Calculated properties

PBEsol predicts that Nb3Mn2Ag (space group P4/mmm) (remark: without LO-TO splitting) has a highest-frequency Γ mode without LO–TO splitting of 283 1/cm.
AM05 gives V11Ir (space group Immm) a theoretical electronic band gap of 0.0 eV.
r2SCAN gives Au2AgSb (space group P4/mmm) a cell volume per atom of 19 Å3/atom.
vdW-DF-cx+U predicts that Ba3ScPt4 (space group P4/mmm) has a density of states within about 0.2 eV of the Fermi energy of 0.294 states/eV per atom.
PBEsol gives Na2Fe2OSe2 (space group I4/mmm) (spins parallel) a magnetic moment per atom of 1.1 μB per atom.
SevenNet-0 (machine-learned potential) gives Pb2ZrO2Se2 (space group I4/mmm) a lowest q = 0 optical phonon frequency ν_opt (minus sign if imaginary) of -48.53 1/cm.
HSE06+D3 predicts that SiCl2F3I (space group Cmce) (under 0.5 GPa pressure) (remark: doubtful: it relaxed to a cell whose proportions differ from the given one's by over 8%) has a cell volume per atom of 23 Å3/atom.
PBEsol gives LaWO4 (space group Cmmm) a density of states within about 0.2 eV of the Fermi energy of 0.385 states/eV per atom, a Hill shear modulus of 49.74 GPa, an E_Hill of 136.2 GPa, a νH of 0.369, a vL (polycrystal) of 5.646 km s⁻¹ and a transverse sound velocity vt of the polycrystalline aggregate of 2.572 km s⁻¹.
PBEsol gives wurtzite CdO (space group P63mc) (+2% [11-20] uniaxial strain) an energy difference ΔE with respect to the unstrained lattice of 0.850 meV per atom and a uniaxial stress (+ tensile, − compressive) of 0.844 GPa.
PBEsol gives ordered Si0.5Sn0.5 (space group Cm) a theoretical electronic band gap of 0.0 eV.
Experimentally, MgS (Fm-3m) has a volume of 17.61 Å³/atom (diffraction). PET-OMAD-S (machine-learned potential) gives niningerite (MgS) a cell volume per atom of 17 Å3/atom.
PBEsol predicts that HfPo (space group Fm-3m) (remark: without LO-TO splitting) has a highest-frequency Γ mode without LO–TO splitting of 114 1/cm.
PET-OMat-S (machine-learned potential) gives Ir8Co (space group I4/mmm) an enthalpy of formation of 0.0 eV atom⁻¹.
LDA predicts that Nb4Zn3 (space group P6/mmm) has an enthalpy of formation of -0.1 eV atom⁻¹.
PET-OMAD-S+D3(BJ) (machine-learned potential) gives monoclinic benzene (C6H6) (space group P21/c) (under 1 GPa pressure) (remark: without LO-TO splitting) a highest-frequency Γ mode without LO–TO splitting of 3100 1/cm.
r2SCAN+rVV10 predicts that PbSnZnSe3 (space group I4mm) (under 1 GPa pressure) has a theoretical electronic band gap of 0.0 eV.